First-principles data

## cubic AlNb6Sb (Pm-3, no. 200)
DFT-LDA results
volume: 17.3 Å^3/atom

## trigonal Cd3Se2Te (P3m1, no. 156), +3% equibiaxial strain in (0001)
GW (G₀W₀@PBE) results
theoretical minimum direct band gap: 0.660 eV

## δ-VN
DFT-LDA results
volume: 8.3 Å^3/atom
experiment: volume 8.77 Å³/atom (diffraction)

## tetragonal PtCo2RuSi8 (P4/mmm, no. 123)
RPBE results
formation energy from the elements: -0.34 eV atom⁻¹

## trigonal Ga3NPAs (P3m1, no. 156)
PET-OMat-S (machine-learned potential) results
compression modulus: 79 GPa

## cubic Si7C (P-43m, no. 215)
rev-vdW-DF2 results
remark: doubtful
mean density of states in a window of roughly ±0.2 eV centred on E_F: 0.046 states/eV per atom

## orthorhombic TiHf2C3 (Immm, no. 71)
DFT (PBEsol) results
formation energy from the elements: -0.95 eV atom⁻¹

## cubic SnInLi2 (Fm-3m, no. 225)
DFT (PBEsol) results
remark: doubtful
average Fermi velocity: 11.22 10⁵ m/s

## tetragonal ZnPdMn2 (P4/mmm, no. 123)
DFT (PBEsol) results
length of lattice vector a: 3.085 Å
c: 5.757 Å
density: 8.538 g/cm³
nearest-neighbor distance averaged over all atoms: 2.602 Å

## monoclinic VTiHf2O8 (Pm, no. 6), +2.25% equibiaxial strain in (010)
DFT (PBEsol) results
net spin moment: 0.08 μB per atom

## Bi3AsSe6, 2D sheet, +4.8% uniaxial strain along the shortest lattice vector
PW91+SOC results
remark: doubtful
IP: 5.90 eV

## GeSe, 2D sheet, ε = +2.25% along the shortest lattice translation, zero transverse strain
DFT-LDA results
IP: 4.64 eV